PBEsol run on cubic BiAgLi2 in F-43m, compare: mixture finished: PBEsol equilibrium volume = 19.02 Å³/atom, PBEsol formation energy = -0.378 eV/atom; vs measured: volume 19.10 Å³/atom (diffraction)
PBEsol run on KNi2S3 in R-3m, compare: mixture finished: PBEsol equilibrium volume = 19.85 Å³/atom, PBEsol formation energy = -0.658 eV/atom
PBEsol run on Rh2CuSi in Fm-3m, compare: mixture finished: PBEsol equilibrium volume = 12.34 Å³/atom, PBEsol formation energy = -0.580 eV/atom
PBEsol run on CaCu5-type Ni5Th, compare: unasked finished: PBEsol equilibrium volume = 13.47 Å³/atom, PBEsol formation energy = -0.405 eV/atom, largest atomic magnetic moment calculated with the PBEsol functional = 0.25 Bohr magnetons; vs measured: volume 13.96 Å³/atom (diffraction), formation enthalpy -208.8 kJ/mol (high-temperature direct synthesis calorimetry)
PBEsol run on rhombohedral Mn3Na2Cl8 in R-3m, compare: mixture finished: PBEsol equilibrium volume = 23.33 Å³/atom, PBEsol formation energy = -1.289 eV/atom, largest atomic magnetic moment calculated with the PBEsol functional = 4.32 Bohr magnetons; vs measured: volume 24.19 Å³/atom (diffraction)
PBEsol run on cubic SnRhCo2 in F-43m, compare: mixture finished: PBEsol equilibrium volume = 13.38 Å³/atom, PBEsol formation energy = -0.054 eV/atom, largest atomic magnetic moment calculated with the PBEsol functional = 1.55 Bohr magnetons
PBEsol run on cubic MoKO3 in Pm-3m, compare: mixture finished: PBEsol equilibrium volume = 11.91 Å³/atom, PBEsol formation energy = -2.134 eV/atom, largest atomic magnetic moment calculated with the PBEsol functional = 0.00 Bohr magnetons
PBEsol run on monoclinic Pd2FeNaO6 in C2/m, compare: mixture finished: PBEsol equilibrium volume = 12.62 Å³/atom, PBEsol formation energy = -0.881 eV/atom, largest atomic magnetic moment calculated with the PBEsol functional = 1.14 Bohr magnetons
PBEsol run on Cu2ZnO4 in Fd-3m, compare: mixture finished: PBEsol equilibrium volume = 10.10 Å³/atom, PBEsol formation energy = -0.721 eV/atom, largest atomic magnetic moment calculated with the PBEsol functional = 0.86 Bohr magnetons
PBEsol run on orthorhombic PtRh3Y2Si4 in Ibam, compare: mixture finished: PBEsol equilibrium volume = 16.09 Å³/atom, PBEsol formation energy = -1.164 eV/atom
PBEsol run on TaCo2Ni7 in P4/nmm, compare: mixture finished: PBEsol equilibrium volume = 11.03 Å³/atom, PBEsol formation energy = -0.132 eV/atom, largest atomic magnetic moment calculated with the PBEsol functional = 1.84 Bohr magnetons
PBEsol run on hexagonal OsHfAs in P-62m, compare: mixture finished: PBEsol equilibrium volume = 16.02 Å³/atom, PBEsol formation energy = -0.595 eV/atom